First-principles data

[r2SCAN] Cu₂AgSn (space group P6̄m2): formation energy per atom = 0.22 eV/atom
[PET-OMat-S (machine-learned potential)] Zr2TaWN2 (space group P4mm): formation energy per atom = -0.49 eV/atom
[PBEsol] TaTiMo2 (space group Fm-3m): formation energy per atom = -0.12 eV/atom
[AM05] TiRuNiSi₂ (space group I4̄m2) (remark: doubtful: it includes the strain energy of another functional's geometry): formation energy per atom = -0.64 eV/atom
[SevenNet-l3i5 (machine-learned potential)] TaVC₂ (space group P6̄m2): formation energy per atom = -0.18 eV/atom
[PBE] rock-salt magnesium telluride: formation energy per atom = -0.81 eV/atom [measured: MgTe (wurtzite, P63mc): formation enthalpy -209.3 kJ/mol, or -1.085 eV/atom (298 K)]
[PBEsol] WSiC₂ (space group P6₃mc): formation energy per atom = 0.30 eV/atom
[PBEsol] ZrNb2B6 (space group R-3m): formation energy per atom = -0.89 eV/atom
[r2SCAN] PtCoO₂ (space group R3̄m): formation energy per atom = -1.10 eV/atom
[r2SCAN] TiAlN₂ (space group P4̄m2) (remark: doubtful: it includes the strain energy of another functional's geometry): formation energy per atom = -1.42 eV/atom
[PBEsol] CaAl₂Se₄ (space group I4̄): formation energy per atom = -1.14 eV/atom
[PBEsol] Co₂IrAl₃ (space group P3̄m1): formation energy per atom = -0.73 eV/atom
[r2SCAN] PtCuAl3 (space group P3m1): formation energy per atom = -0.66 eV/atom
[PBE] InBSbP (space group P3m1): formation energy per atom = -0.02 eV/atom
[PET-OMat-S (machine-learned potential)] WTa₂Pt (space group P4/mmm): formation energy per atom = -0.28 eV/atom
[PBEsol] WTiC2 (space group P-6m2): formation energy per atom = -0.23 eV/atom
[r2SCAN] RuO₂ (ruthenia) (space group P4₂/mnm): formation energy per atom = -1.18 eV/atom [measured: formation enthalpy -72.8 kcal/mol, or -1.05 eV/atom (298 K)]
[SevenNet-l3i5 (machine-learned potential)] TaAl (space group P3̄m1): formation energy per atom = -0.04 eV/atom [measured: TaAl (phase not stated): formation enthalpy -19.2 kcal/mol (298 K)]
[optB86b-vdW] Ta2NbCN2 (space group P3m1): formation energy per atom = -1.03 eV/atom
[PBEsol] Nb₂ZrTiN₄ (space group P4mm): formation energy per atom = -1.52 eV/atom
[LDA] PtCu3 (space group Pmmm): formation energy per atom = -0.08 eV/atom [measured: PtCu3 (Pm-3m): formation enthalpy -43.19 kJ/mol (powder, direct synthesis calorimetry)]
[PBEsol] HfZr3Ni4Sn4 (space group P-43m): formation energy per atom = -0.74 eV/atom
[PBEsol] MoAl₂ (space group P6/mmm): formation energy per atom = -0.13 eV/atom
[PBEsol] Al₄PN₃ (space group P4̄3m): formation energy per atom = -0.99 eV/atom
[PBEsol] GaIn₂P₃ (space group P3m1): formation energy per atom = -0.24 eV/atom
[PET-OMAD-S (machine-learned potential)] CsCl-type LiAg (space group Pm3̄m): formation energy per atom = -0.18 eV/atom
[optB86b-vdW] B₂NAs (space group P4̄m2): formation energy per atom = 0.02 eV/atom
[r2SCAN] ordered Sc₀.₅Al₀.₅N (space group P4/nmm): formation energy per atom = -1.75 eV/atom
[PBEsol] Pd2AgSn (space group P-6m2): formation energy per atom = -0.16 eV/atom
[SCAN] Ti2NbCN2 (space group I4mm) (remark: doubtful: it includes the strain energy of another functional's geometry): formation energy per atom = -1.39 eV/atom
[r2SCAN] TaNbMoC₂ (space group R3m): formation energy per atom = -0.53 eV/atom
[PBEsol] TiWCN (space group P4/mmm): formation energy per atom = -0.69 eV/atom